Computed values

| crystal | symmetry | case | observed | theory | result |
|---|---|---|---|---|---|
| CsBSe₃ | P2₁/c | uniaxial [010] strain of -2% | CsBSe3 (P21/c): a = 7.57, b = 12.791, c = 6.171 Å (X-ray diffraction, on the paper's own axes) | PBEsol | lattice constant a 7.586 Å; b 12.43 Å; c lattice constant 6.182 Å; density 4.491 g/cc; mean nearest-neighbour (NN) spacing 2.358 Å; d_min(Cs–first shell) 3.588 Å |
| Cr₃WO₁₂ | Pmm2 | in the WRe₃O₁₂ lattice | - | r2SCAN | D(E) averaged from about 0.4 eV below to about 0.4 eV above E_F 0.217 states/eV per atom; maximum atom-resolved spin moment 0.570 μB |
| Pd₂EuGe₂ | P4/nmm | - | - | revPBE | maximum atom-resolved spin moment 6.998 μB |
| full-Heusler AlCo₂Cr | - | - | - | PBEsol | D(E) averaged from about 0.2 eV below to about 0.2 eV above E_F 0.967 states/eV per atom; Fermi-surface average of v_F 1.274 10⁵ m/s; spin polarization near the Fermi level 99.52 %; maximum atom-resolved spin moment 1.496 μB |